Simulation summary

Nb6Zn7 (#166), substitutional In on the Zn site (In_Zn) (6-fold site), 1 in 28 / DFT (r2SCAN) / cell length a: 5.061 Å / c-axis length: 27.39 Å / mean dopant–neighbour distance over the 6 closest atoms: 2.639 Å / relative change in mean atomic volume: 0.917 %
TiNiC (#189) / DFT (r2SCAN) / cell length a: 5.636 Å / c-axis length: 3.161 Å
Zr4CuSe4S4 (#216) / DFT (r2SCAN) / cell length a: 10.56 Å / density ρ: 4.925 g cm⁻³ / nearest-neighbor distance averaged over all atoms: 2.522 Å / shortest nearest-neighbor distance: 2.333 Å
chalcopyrite AgAlS2 (#122), substitutional Sn on the S site (Sn_S), 5% Sn / DFT (PBEsol) / cell length a: 5.657 Å / c-axis length: 10.52 Å / mean dopant–neighbour distance over the 4 closest atoms: 2.670 Å / relative change in mean atomic volume: 1.595 %
PtCoO2 delafossite, substitutional Nb on the Co site (Nb_Co), 1 in 7 / DFT (r2SCAN) / cell length a: 2.853 Å / c-axis length: 18.19 Å / mean dopant–neighbour distance over the 6 closest atoms: 2.007 Å / relative change in mean atomic volume: 4.032 %
Sc6Sb5Se (#12) / DFT (r2SCAN) / cell length a: 7.128 Å / cell parameter along the b axis: 12.33 Å / c-axis length: 7.125 Å / density ρ: 5.386 g cm⁻³ / nearest-neighbor distance averaged over all atoms: 2.881 Å / β angle of the conventional unit cell: 109.5 °
CrIr2Rh (#119) / DFT (PBEsol) / cell length a: 3.757 Å / c-axis length: 7.541 Å
ordered In0.25Al0.75P (#115) / DFT (r2SCAN) / cell length a: 3.945 Å / c-axis length: 11.17 Å
VMo7 (#166) / DFT (r2SCAN) / cell length a: 8.843 Å / c-axis length: 10.85 Å
SrMgZn, (001) film, about 8 Å thick (on the ordered crystal's own axes) / DFT (PBEsol) / cell length a: 4.526 Å / nearest-neighbor distance averaged over all atoms: 3.019 Å / geometric thickness (center to center of the outermost atoms): 5.472 Å
L10 NbIr / DFT (r2SCAN) / cell length a: 2.859 Å / c-axis length: 3.874 Å; vs experiment: a = 2.848, c = 3.863 Å (diffraction)
Ag2Ti2HfS6 (#162), substitutional Mg on the Ti site (Mg_Ti), 25% Mg / DFT (r2SCAN) / cell length a: 6.190 Å / c-axis length: 6.451 Å / mean dopant–neighbour distance over the 6 closest atoms: 2.561 Å / relative change in mean atomic volume: 1.335 %
Zn2HfO4 (#55) / DFT (r2SCAN) / cell length a: 5.223 Å / cell parameter along the b axis: 9.617 Å / c-axis length: 3.247 Å
Sn3Ge3Si2 (Pmm2), C substituting for Si (next to 2 Ge and 2 Sn), 1 in 8 / DFT (r2SCAN) / cell length a: 4.144 Å / cell parameter along the b axis: 4.183 Å / c-axis length: 11.85 Å / mean dopant–neighbour distance over the 4 closest atoms: 2.220 Å / relative change in mean atomic volume: -2.909 %
PtNi3Si4 (#11), substitutional Sn on the Si site (Sn_Si) (next to 6 Ni and 2 Si), 1 in 16 / DFT (r2SCAN) / cell length a: 5.271 Å / cell parameter along the b axis: 3.432 Å / c-axis length: 11.51 Å / mean dopant–neighbour distance over the 8 closest atoms: 2.600 Å / relative change in mean atomic volume: 2.344 %
tetragonal NiCr2O4 / DFT (PBEsol) (remark: doubtful: the cells may be in different spin or electronic states, so their differences needn't come from the stated change) / cell length a: 5.806 Å / c-axis length: 8.210 Å; vs experiment: a = 5.79, c = 8.546 Å (tetragonal distorted spinel, powder, 100 K, synchrotron XRD)